Computed values

chalcopyrite CdGeP2 [I-42d], Si_Cd center, 1 in 10
functional: DSH
computed width of the largest electronic gap close to E_F: 1.110 eV
experiment: undoped CdGeP2 (I-42d): band gap 1.8 eV

InGa2P3 [R3]
functional: PBEsol
computed width of the largest electronic gap close to E_F: 0.909 eV
computed occupied-unoccupied gap: 0.909 eV

Al6As5Sb [R3]
functional: HSE06
computed width of the largest electronic gap close to E_F: 2.113 eV
computed occupied-unoccupied gap: 2.113 eV

ordered PbS0.25Se0.75 [P21/m]
functional: HSE06
computed width of the largest electronic gap close to E_F: 0.785 eV
computed occupied-unoccupied gap: 0.785 eV

ordered Sr0.25Ca0.75O [Pm-3m], Bi_Sr center, 1 in 4
functional: MS-PBEl
remark: doubtful: the moment doesn't fit the electron count, so bands are partly filled on this k-mesh
computed width of the largest electronic gap close to E_F: 3.148 eV
computed occupied-unoccupied gap: 0.000 eV

GaAl3As2P2 [Pm]
functional: PBEsol+D3(BJ)
computed width of the largest electronic gap close to E_F: 1.351 eV
computed occupied-unoccupied gap: 1.351 eV

PbO [I4/m], Bi_Pb center, 1 in 12
functional: PBEsol
computed width of the largest electronic gap close to E_F: 1.015 eV
computed occupied-unoccupied gap: 0.000 eV
experiment: undoped PbO (phase not stated): band gap 2.8 eV

Ag2HgBr2I2 [P2], neutral Hg_i center, 28-atom cell
functional: evGW0@r²SCAN
remark: doubtful
computed width of the largest electronic gap close to E_F: 2.017 eV